Calculations on TiMgS₃ in P1 with HSE06 yield a calculated lowest direct bandgap of 0.938 eV.
In experiments on TaAs (non-centrosymmetric body-centred tetragonal, I41md), the highest zone-centre phonon is 260.9 cm⁻¹ (single crystal, 300 K, polarized Raman scattering). Calculations on WC-type tantalum monoarsenide with LDA (remark: without LO-TO splitting) yield a top zone-centre optical mode of 255 cm^-1.
With PBE, we obtain for NbHfC₂ in P6̄m2 a calculated density of 9.907 g/cc, an average nearest-neighbor distance ⟨dNN⟩ of 2.305 angstrom, a unit-cell edge length a of 3.144 angstrom, a lattice parameter c of 5.784 angstrom and a mean bond length between the Hf site and its 6 nearest neighbours of 2.354 angstrom.
Calculations on Mg₃SSe₂ in Imm2 with PBE+D3(BJ) yield an electron effective mass m* of 0.22 m0.
Experimentally, Cr (Im-3m) has a bulk modulus of 160.3 GPa (293 K). With r2SCAN, we obtain for α-chromium metal (remark: doubtful) a compression modulus of 279 GPa.
Calculations on Ni₂CoFe in Pmm2 with optB86b-vdW yield a total magnetic moment per atom of 1.35 μB/atom.
As measured, CaSnO3 (Pm-3m) has a volume of 12.28 Å³/atom (diffraction). With WC, we obtain for cubic perovskite calcium tin oxide an atomic volume of 12.9 Å^3/atom.
With WC, we obtain for PbCuPt₂ in Fm3̄m a calculated E_gap of 0.00 eV.
Calculations on a two-dimensional crystal of zirconium nitride bromide with PBE yield a calculated lowest direct bandgap of 1.816 eV.
Calculations on Ba2MnReSb4 in I-4m2 (-0.75% uniaxial strain along [110]) with PBE yield a DOS near EF (about ±0.2 eV) of 0.561 states/eV per atom, a DOS spin polarization near EF of -0.72 %, a maximum spin magnetic moment on a single atom of 3.264 μ_B, a strain energy of 0.467 meV/atom and a uniaxial stress (tension positive) of -0.589 GPa.
Calculations on indium oxide bromide in Pmmn (uniaxial strain ∥ [010]: +4.5%) with PBE+D2 yield a strain energy of 9.887 meV/atom and a uniaxial stress (tension positive) of 3.309 GPa.
With PBEsol, we obtain for Nb₂InCsO₇ in P4/mmm a calculated density of 5.461 g/cc, an average nearest-neighbor distance ⟨dNN⟩ of 2.091 angstrom, a unit-cell edge length a of 3.842 angstrom, a lattice parameter c of 11.24 angstrom and a mean bond length between the In site and its 12 nearest neighbours of 2.640 angstrom.
In experiments on HgO (Pnma), the volume is 16.07 Å³/atom (diffraction). With PBE+D3(BJ), we obtain for montroydite (mercury oxide) in Pnma an atomic volume of 16.9 Å^3/atom.
Calculations on Au₂Ge in P6₃/mmc with PET-OMAD-S (machine-learned potential) yield a heat of formation of 0.07 eV/atom.
Calculations on SnTiBa₂O₆ in Fm3̄m with r2SCAN (remark: doubtful: it includes the strain energy of another functional's geometry) yield a heat of formation of -2.95 eV/atom.
With MACE-MPA-0 (machine-learned potential), we obtain for half-Heusler MnCoSb in F-43m a heat of formation of 0.29 eV/atom.